MoCl3 (space group P-31c) | r²SCAN+U+rVV10 | atomic volume 24.3 Å^3/atom [observed: MoCl3 (C2/c): volume = 22.32 Å³/atom (diffraction)]